Computed values

Within r2SCAN, cubic VRu$_2$Si in Fm$\bar{3}$m (remark: not the ground state; without LO-TO splitting) is found to have a highest zone-center phonon of 300 cm-1.
Within PBEsol, LiTa3O8 in C2/c is found to have a static dielectric constant of 28.
Within PBEsol, monoclinic ordered Cs$_{0.5}$K$_{0.5}$BeBr$_3$ in Cm (biaxial ε$_∥$ = +0.75%, (100) plane) is found to have a volume of 32 Å³/atom.
Within PBEsol, orthorhombic Al$_2$B$_3$N$_5$ in Imm2 (under 3 GPa pressure) is found to have a calculated band gap of 2.9 eV.
Within HSE06, rhombohedral CaAl$_2$TiO$_6$ in R$\bar{3}$ is found to have a calculated band gap of 5.1 eV.
Within r2SCAN, cubic ordered LiMg$_{0.5}$Zn$_{0.5}$ in Fm$\bar{3}$m is found to have a density of states within about 0.2 eV of the Fermi level of 0.331 states/eV per atom, a mean Fermi velocity of 10.14 10⁵ m/s, a Drude plasma energy (mean over directions) of 7.521 eV and a resistivity times mean free path, ρλ (mean over directions) of 9.263 10⁻¹⁶ Ω m².
rhombohedral Al$_2$Se$_3$ in R$\bar{3}$c was studied in LDA, where its calculated smallest direct gap equals 1.213 eV. In the lab, Al2Se3 (defect wurtzite, P63mc) shows a band gap of 3.1 eV (300 K).
Rb2CaMgAs2 in P-4m2 was studied in AM05+SOC, where its volume equals 31 Å³/atom.
Within r2SCAN, CoPdCu2In in P3m1 (remark: not the ground state) is found to have a lowest optical phonon at the zone centre (negative if imaginary) of 105.7 cm⁻¹.
hexagonal perovskite Ba$_5$Ta$_4$O$_{15}$ (biaxial ε$_∥$ = +1%, (0001) plane) was studied in r2SCAN, where its calculated smallest direct gap equals 3.582 eV.
hexagonal MoRh$_5$ in P$\bar{6}$2m was studied in r2SCAN, where its volume equals 14 Å³/atom.
Within GW (G₀W₀@r2SCAN), orthorhombic CsRbAuBi in Ama2 is found to have a calculated smallest direct gap of 1.620 eV.
Within HSE06, monoclinic Cu$_2$CdSnSe$_3$S in Cm is found to have a calculated smallest direct gap of 0.819 eV.
Within r2SCAN-L, monoclinic Cu$_3$Sc$_2$AlO$_6$ in C2/m (remark: doubtful) is found to have a hole mass (harmonic mean over directions) of 2.994 m_e.
Within OFR2, D022 NbNi$_3$ is found to have a volume of 12 Å³/atom. In the lab, NbNi3 (I4/mmm) shows a volume of 12.14 Å³/atom (diffraction).
hexagonal KGeSb in P6$_3$mc was studied in PET-OMAD-S (machine-learned potential), where its shear modulus (Hill average) equals 15.54 GPa, its Young's modulus (Hill average) equals 39.09 GPa, its elastic constant C11 equals 47.90 GPa, its elastic constant C12 equals 15.44 GPa, its elastic constant C13 equals 17.62 GPa and its elastic constant C33 equals 44.59 GPa.
orthorhombic Cd$_2$ZnSeTe$_2$ in Imm2 was studied in r2SCAN, where its lowest optical phonon at the zone centre (negative if imaginary) equals 34.24 cm⁻¹, its mean lattice thermal conductivity at 300 K equals 3.755 W/(m K) and its mean lattice thermal conductivity at 300 K with a single isotope of each element equals 3.816 W/(m K).
Within r2SCAN, rhombohedral KNbS$_3$ in R$\bar{3}$ is found to have a formation energy of -1.3 eV/atom.
cubic IrRhZnAl in F$\bar{4}$3m was studied in PET-MAD-S 1.6 (machine-learned potential), where its formation energy equals -0.8 eV/atom.
tetragonal LaPt$_2$Sn$_2$ in I4/mmm was studied in PBEsol (remark: without LO-TO splitting), where its highest zone-center phonon equals 196 cm-1.
cubic TiTaMnNi in F$\bar{4}$3m (biaxial ε$_∥$ = +0.5%, (001) plane) was studied in PET-MAD-S 1.6 (machine-learned potential), where its energy relative to the unstrained cell equals 0.041 meV/atom and its mean in-plane stress, positive in tension equals 0.081 GPa.
tetragonal ordered Mg$_{0.5}$Zn$_{0.5}$Hf$_{0.25}$Zr$_{1.75}$ in I4mm (uniaxially strained by +2% along [001]) was studied in MACE-MPA-0 (machine-learned potential), where its energy relative to the unstrained cell equals 0.769 meV/atom and its uniaxial stress, positive in tension equals 0.606 GPa.
Within HISS+SOC, BeAg2GeSe4 in I-4 is found to have a volume of 23 Å³/atom.
Within r2SCAN, triclinic Nb$_2$MoO$_8$ in P1 (biaxial ε$_∥$ = +0.8%, (001) plane) is found to have a lowest optical phonon at the zone centre (negative if imaginary) of 62.19 cm⁻¹, a mean electronic relative permittivity of 4.768 and a long-wavelength refractive index (mean over directions) of 2.183.
TaCo2 in Cmmm was studied in HSE12, where its volume equals 12 Å³/atom. In the lab, TaCo2 (Fd-3m) shows a volume of 12.59 Å³/atom (diffraction).
Mg3Rh2Au in Cmmm was studied in r2SCAN+rVV10, where its volume equals 15 Å³/atom.
Within TASK, tetragonal ordered In$_{0.2}$Ga$_{0.4}$Al$_{0.4}$Sb in I$\bar{4}$m2 is found to have a hole mass (harmonic mean over directions) of 0.149 m_e.
orthorhombic WSnO$_4$ in Pnna (biaxial ε$_∥$ = +2.25%, (100) plane) was studied in LDA (remark: doubtful: the cell may not be fully relaxed), where its calculated smallest direct gap equals 1.663 eV. In experiments on unstrained WSnO4 (β, P213), the optical gap is 2.91 eV (powder, microcubes).
orthorhombic BaCd$_2$AgZn in Fmm2 was studied in SOGGA, where its density of states within about 0.4 eV of the Fermi level equals 0.597 states/eV per atom.
KAg2SbCl6 in R-3 was studied in r2SCAN, where its electron effective mass equals 1.04 m_e.
Within PET-OMat-S (machine-learned potential), bcc Ba (biaxial ε$_∥$ = -3%, (001) plane) is found to have an energy relative to the unstrained cell of 1.001 meV/atom and a mean in-plane stress, positive in tension of -0.409 GPa.
FeCoPd2P2 in P-4m2 was studied in r2SCAN, where its density of states within about 0.4 eV of the Fermi level equals 0.524 states/eV per atom.